| Compound | Symmetry | Case | Functional | Remark | Result | measured |
|---|---|---|---|---|---|---|
| Pt3Ag2 | C2/m | Ag-site Cd, with 25% cadmium | PBEsol | - | density of states within about 0.4 eV of the Fermi level 0.749 states/eV per atom | - |
| LiCl | Immm | neutral Xe interstitial, under -2% of biaxial strain in the (110) plane, 32-atom cell | HSE06@PBE | - | calculated widest gap near the Fermi level 6.336 eV; calculated gap between filled and empty levels 6.336 eV | undoped LiCl (phase not stated): band gap = 9.4 eV (minimum gap) |
| WMo3S4Se4 | P3m1 | Se-site P (site 4 of 4), with 8.33% phosphorus | PBE+D3(BJ) | - | lattice constant a 3.213 Å; lattice constant c 24.56 Å; mean distance from the doped site to its 3 nearest neighbours 2.414 Å; change in volume per atom -1.013 % | - |
| ordered ZnTe0.25Se0.75 | P-43m | neutral Te on the Se site, 32-atom supercell, elemental reference states | r²SCAN | - | formation energy 0.63 eV | - |
| ordered Mg0.5Zn0.5Br2 | P2/m | - | PBE+D3(BJ) | - | volume 25.7 Å³/atom | - |
| HfGeSi2O8 | C222 | - | SevenNet-l3i5 (machine-learned potential) | - | highest zone-centre vibration of the computed cell 893.5 cm⁻¹ | - |
| Ta | Im-3m | (110) surface, 4.6 Å film | PBEsol | - | work function 4.70 eV | work function = 4.82 eV (bcc, single crystal, (110) face) |
| TiPS3 | R-3 | sheet, 2 layers | LDA | doubtful | magnetic moment 0.00 μB/atom | - |
| 4H-SnSe2 | P63mc | sheet, 1 layer | LDA | - | ionization potential 6.26 eV | - |
| KPb | P4/mmm | - | PBEsol | - | density of states within about 0.4 eV of the Fermi level 0.721 states/eV per atom; Drude plasma energy (mean over directions) 6.071 eV; Drude plasma energy (in the basal plane) 7.325 eV; resistivity times mean free path, ρλ (mean over directions) 12.88 10⁻¹⁶ Ω m²; resistivity times mean free path, ρλ (in the basal plane) 9.139 10⁻¹⁶ Ω m²; resistivity times mean free path, ρλ (along c) 70.64 10⁻¹⁶ Ω m² | - |
| L10 PdNi | - | (110)-oriented surface, film 9.4 angstroms in thickness | PBEsol | - | mean distance to the nearest neighbour 2.539 Å; distance between the film's outermost nuclei 7.612 Å; shortest distance between two atoms 2.486 Å | - |
| GaAl2P3 | P3m1 | (11-20)-oriented surface, film 9.7 angstroms in thickness | HSE06 | - | ionization potential 6.09 eV | - |
| MoTi | Pm-3m | (110)-oriented surface, film 6.6 angstroms in thickness | PBEsol | - | density of states within about 0.2 eV of the Fermi level 1.305 states/eV per atom | - |
| PtCu4 | R-3m | - | MACE-MPA-0 (machine-learned potential) | - | lowest optical phonon at the zone centre (negative if imaginary) 54.31 cm⁻¹ | - |
| Cd3Zn3S5Se | P3m1 | neutral Cd-site vacancy (site 2 of 3), 36 atoms/cell | PBE+D3 | doubtful: the moment doesn't fit the electron count, so bands are partly filled on this k-mesh | net spin moment of the cell 0.611 μB; largest spin moment on one atom 0.122 μB | - |
| Bi2Sb4Se3Te6 | C2/m | - | PBE+D3(BJ) | - | volume 30.2 Å³/atom | - |
| Sb2STe2 | - | neutral S-site vacancy in a sheet, 35 atoms/cell | PBE | doubtful | ionization potential 4.93 eV | - |
| CsCl-type ruthenium monosilicide | Pm-3m | (110)-oriented surface, film 12.3 angstroms in thickness | PBE | - | density of states within about 0.2 eV of the Fermi level 0.295 states/eV per atom | - |
| titanium monosilicide (TiSi) | Cmmm | (010)-oriented surface, film 10.3 angstroms in thickness | PBEsol | - | density of states within about 0.2 eV of the Fermi level 0.718 states/eV per atom | - |
| ordered Cd0.5Zn0.5O | Pmc21 | (010)-oriented surface, film 6.1 angstroms in thickness | MACE-MPA-0+D3(BJ) (machine-learned potential) | - | surface energy 0.93 J/m2 | - |
| ordered CdSe0.75S0.25 | Pm-3m | - | MACE-MPA-0 (machine-learned potential) | - | shear modulus (Hill average) 27.62 GPa; Young's modulus (Hill average) 71.94 GPa; energy of mixing from CdS and CdSe in the Fm-3m structure 7.370 meV/atom; Poisson's ratio (Hill average) 0.302; longitudinal speed of sound in a polycrystal 3.877 km/s; transverse speed of sound in a polycrystal 2.063 km/s | - |
| Si5C | I-4m2 | - | PBEsol | - | formation energy 0.23 eV/atom | - |
| HfZrTiN3 | Imm2 | (010)-oriented surface, film 4.4 angstroms in thickness | PET-MAD-S 1.6 (machine-learned potential) | - | surface energy 1.50 J/m2 | - |
| VSnS4 | P2/m | - | PBE+D3(BJ) | doubtful: the cell's symmetry or starting geometry may have kept it from a lower structure | density of states within about 0.2 eV of the Fermi level 0.446 states/eV per atom; spin polarisation near the Fermi level 58.83 % | - |
| Mn2Au5 | C2/m | (100)-oriented surface, film 9.0 angstroms in thickness | PBEsol | - | work function 4.75 eV | - |
| GeSi3C3Sn | P3m1 | neutral Si-on-Sn antisite, 32-atom cell, from the pure elements | PBEsol | - | formation energy -1.85 eV | - |
| orthorhombic palladium disulfide | - | - | rev-vdW-DF2 | - | lattice constant a 5.524 Å; lattice constant b 5.601 Å; lattice constant c 7.404 Å; density 4.945 g/cm³; mean distance to the nearest neighbour 2.189 Å; mean spacing of the layers 3.702 Å | a = 5.46, b = 5.541, c = 7.531 Å (powder, on the paper's own axes), density = 4.75 g/cm³ |
| magnesium metasilicate (MgSiO3) | C2/m | - | HSE06@PBE | - | calculated widest gap near the Fermi level 6.514 eV; calculated gap between filled and empty levels 6.514 eV | MgSiO3 (enstatite, Pbca): band gap = 8.8 eV (300 K, normal-incidence specular reflectance) |
| BiSb3Te6 | - | 2D sheet | HSE06 | - | calculated band gap 1.08 eV | - |
| SnGeBi4Se8 | Cm | - | PET-OMAD-S+D3(BJ) (machine-learned potential) | - | shear modulus (Hill average) 21.25 GPa; Young's modulus (Hill average) 54.27 GPa; Poisson's ratio (Hill average) 0.277 | - |
| A-type yttrium oxide | P-3m1 | (0001)-oriented surface, film 11.8 angstroms in thickness | r²SCAN | - | ionization potential 6.64 eV | - |
| ReRu3 | P63/mmc | Re-site Mo, 1 of 6 replaced | PBE | - | lattice constant a 5.477 Å; lattice constant c 4.329 Å; mean distance from the doped site to its 12 nearest neighbours 2.715 Å; change in volume per atom 0.246 % | - |